| formula | space group | system | theory | remark | result | experiment |
|---|---|---|---|---|---|---|
| fcc iron | - | - | PBE | not the ground state | elastic stiffness coefficient c12 150.2 GPa; elastic stiffness coefficient c44 183.4 GPa; maximum site-projected spin moment 1.071 μB; isotropic Poisson ratio (VRH) 0.230; longitudinal wave speed c_L in a polycrystal 6.779 km/s; transverse elastic wave velocity in the polycrystal 4.014 km/s | C12 = 122 GPa (γ (fcc), single crystal, 1428 K, adiabatic, approximate), C44 = 77 GPa (fcc, 1428 K), ordered moment = 0.7 μB (γ (fcc), for Fe, approximate, metastable γ-Fe at low temperature); Fe (Im-3m): Poisson's ratio = 0.29 (polycrystal, 295 K), longitudinal speed of sound = 5.85 km/s (plate (bulk) velocity), transverse speed of sound = 3.24 km/s (298 K, Armco iron) |
| ordered Sn0.5Ge0.25Si0.25 | Pm, #6 | - | LDA | - | ΔE_f 0.09 eV atom⁻¹ | - |
| ordered Cs0.6K0.4Cl | P4/mmm, #123 | in the Cs3Rb2Cl5 lattice | HSE06@PBE | - | calculated lowest direct band-gap energy E_dir 6.009 eV | - |
| wurtzite ZnSe | P63mc | -2.4% biaxial strain in the (10-10) plane | PBE | - | c-axis length 6.492 Å; density ρ 5.222 g/cm^3; avg. NN distance r_NN 2.454 Å; shortest Se–neighbor distance in the first coordination shell 2.454 Å; longest Se–neighbour distance in the first coordination sphere 2.478 Å; perpendicular strain ε_⊥ along the (10-10) normal 1.992 % | unstrained ZnSe (wurtzite, P63mc): a = 4, c = 6.54 Å (300 K), density = 5.28 g/cm³ |
| Fe3CoPtNi | P4mm | +1% biaxial strain in the (001) plane | SevenNet-l3i5 (machine-learned potential) | - | strain energy per atom 0.968 meV per atom; half-trace of the in-plane stress tensor (compression negative) 1.224 GPa | - |
| In2BAlN4 | Pm, #6 | - | PBEsol | - | average electron effective mass 0.16 m0 | - |
| AlScAs2 | Pnma, #62 | - | MACE-MPA-0 (machine-learned potential) | without LO-TO splitting | highest-frequency Γ mode without LO–TO splitting 285 1/cm | - |
| ordered AlP0.2As0.8 | R3m, #160 | - | PBEsol | - | ΔE_f -0.46 eV atom⁻¹ | - |